Calculated properties

At the DFT-r2SCAN level, Mn2Sn3 (C2/m) shows a highest magnetic moment on any atom of 3.88 μ_B, a μ0M of 0.00 T, an abs(P(EF)) of 0.0 % and an energy advantage of parallel spin alignment over the best alternative arrangement of -121 meV per magnetic atom.

At the r²SCAN+U level, Li5Cr3O8 (F222) shows a highest magnetic moment on any atom of 2.11 μ_B, a μ0M of 0.61 T, an abs(P(EF)) of 100 % and an energy advantage of parallel spin alignment over the best alternative arrangement of 5 meV per magnetic atom.

At the r²SCAN+U level, FeAl2F9 (P-3m1) shows a highest magnetic moment on any atom of 4.13 μ_B, a μ0M of 0.00 T and an energy advantage of parallel spin alignment over the best alternative arrangement of -2 meV per magnetic atom.

According to r²SCAN+rVV10, 9R-barium manganese trioxide has a highest magnetic moment on any atom of 2.41 μ_B, a μ0M of 0.00 T and an energy advantage of parallel spin alignment over the best alternative arrangement of -104 meV per magnetic atom. In the lab, BaMnO3 (hexagonal, P63/mmc) shows an ordered moment of 3 μB (for Mn, 1.8 K).

According to DFT-r2SCAN, LiRhPdAs (P4/nmm) (remark: the magnetic order is undecided) has a highest magnetic moment on any atom of 0.25 μ_B, a μ0M of 0.00 T, an abs(P(EF)) of 0.0 % and an energy advantage of parallel spin alignment over the best alternative arrangement of -2 meV per magnetic atom.

According to DFT-r2SCAN, Ti4Mn4H (P4/mmm) has a highest magnetic moment on any atom of 2.38 μ_B, a μ0M of 0.48 T and an abs(P(EF)) of 56 %.

According to DFT-r2SCAN, Cr2BC (Cmcm) has a highest magnetic moment on any atom of 1.58 μ_B, a μ0M of 0.43 T, an abs(P(EF)) of 25 % and an energy advantage of parallel spin alignment over the best alternative arrangement of 0.0 meV per magnetic atom.

According to DFT-r2SCAN, UNi4B (P6/mmm) (remark: the magnetic order is undecided) has a highest magnetic moment on any atom of 1.99 μ_B, a μ0M of 0.27 T, an abs(P(EF)) of 0.0 % and an energy advantage of parallel spin alignment over the best alternative arrangement of 0.0 meV per magnetic atom.

According to DFT-r2SCAN, ordered Rb0.5Na0.5MnP (P4mm) has a highest magnetic moment on any atom of 3.80 μ_B, a μ0M of 0.00 T and an energy advantage of parallel spin alignment over the best alternative arrangement of -497 meV per magnetic atom.

At the DFT-r2SCAN level, USeS (P-62m) shows a highest magnetic moment on any atom of 1.94 μ_B, a μ0M of 0.00 T, an abs(P(EF)) of 0.0 % and an energy advantage of parallel spin alignment over the best alternative arrangement of -31 meV per magnetic atom. As measured, USeS (Pnma) has a saturation moment per atom of 0.5 μB (magnetisation).

At the r²SCAN+U level, diiron trioxide (P-1) shows a highest magnetic moment on any atom of 3.99 μ_B and an energy advantage of parallel spin alignment over the best alternative arrangement of -194 meV per magnetic atom. As measured, Fe2O3 (hematite, R-3c) has an ordered moment of 4.9 μB (for Fe, bulk).

At the DFT-r2SCAN level, Mn4FeSb4As (C2/c) shows a highest magnetic moment on any atom of 3.76 μ_B, a μ0M of 0.99 T, an abs(P(EF)) of 12 % and an energy advantage of parallel spin alignment over the best alternative arrangement of 52 meV per magnetic atom.

According to r²SCAN+U+rVV10, LiTl2VCl6 (P-3m1) has a highest magnetic moment on any atom of 1.73 μ_B, a μ0M of 0.00 T and an energy advantage of parallel spin alignment over the best alternative arrangement of -2 meV per magnetic atom.

At the DFT-r2SCAN level, K3Fe4(PO4)4 (P1) (remark: the magnetic order is undecided) shows a highest magnetic moment on any atom of 3.52 μ_B, a μ0M of 0.23 T, an abs(P(EF)) of 34 % and an energy advantage of parallel spin alignment over the best alternative arrangement of -1 meV per magnetic atom.

At the r²SCAN+U level, iron(III) oxyfluoride (Pbca) shows a highest magnetic moment on any atom of 3.86 μ_B, a μ0M of 0.00 T and an energy advantage of parallel spin alignment over the best alternative arrangement of -235 meV per magnetic atom. Measurements on FeOF (P42/mnm) find an ordered moment of 4.8 μB (for Fe, 4.2 K).

At the r²SCAN+rVV10 level, Cu2PtCl4F2 (C2/m) shows a highest magnetic moment on any atom of 0.67 μ_B, a μ0M of 0.00 T and an energy advantage of parallel spin alignment over the best alternative arrangement of -14 meV per magnetic atom.

According to DFT-r2SCAN, LiLaMn2O6 (Pmc2_1) has a highest magnetic moment on any atom of 2.36 μ_B, a μ0M of 0.00 T and an energy advantage of parallel spin alignment over the best alternative arrangement of -24 meV per magnetic atom.

According to DFT-r2SCAN, Th5Si2C (C2/c) has a highest magnetic moment on any atom of 0.02 μ_B, a μ0M of 0.02 T and an abs(P(EF)) of 4 %.

According to r²SCAN+rVV10, K2OsI6 (P21/c) has a highest magnetic moment on any atom of 1.31 μ_B, a μ0M of 0.00 T and an energy advantage of parallel spin alignment over the best alternative arrangement of -8 meV per magnetic atom.

According to DFT-r2SCAN, CoBe4N (C2/m) has a highest magnetic moment on any atom of 0.55 μ_B, a μ0M of 0.00 T, an abs(P(EF)) of 0.0 % and an energy advantage of parallel spin alignment over the best alternative arrangement of -10 meV per magnetic atom.

At the DFT-r2SCAN level, Na2MnN (P4/nmm) shows a highest magnetic moment on any atom of 3.02 μ_B, a μ0M of 0.00 T, an abs(P(EF)) of 0.0 % and an energy advantage of parallel spin alignment over the best alternative arrangement of -213 meV per magnetic atom.

According to r²SCAN+rVV10, Co2ScTaN4 (P-3m1) has a highest magnetic moment on any atom of 2.01 μ_B, a μ0M of 0.00 T, an abs(P(EF)) of 0.0 % and an energy advantage of parallel spin alignment over the best alternative arrangement of -82 meV per magnetic atom.

At the DFT-PBE level, Ce3Ni2Si8 (Cmmm) shows a highest magnetic moment on any atom of 0.35 μ_B, a μ0M of 0.06 T, an abs(P(EF)) of 49 % and an energy advantage of parallel spin alignment over the best alternative arrangement of 0.0 meV per magnetic atom.

According to DFT-r2SCAN, Ti5GeAs2 (Cmcm) (remark: the magnetic order is undecided) has a highest magnetic moment on any atom of 0.22 μ_B, a μ0M of 0.06 T, an abs(P(EF)) of 11 % and an energy advantage of parallel spin alignment over the best alternative arrangement of 2.9 meV per magnetic atom.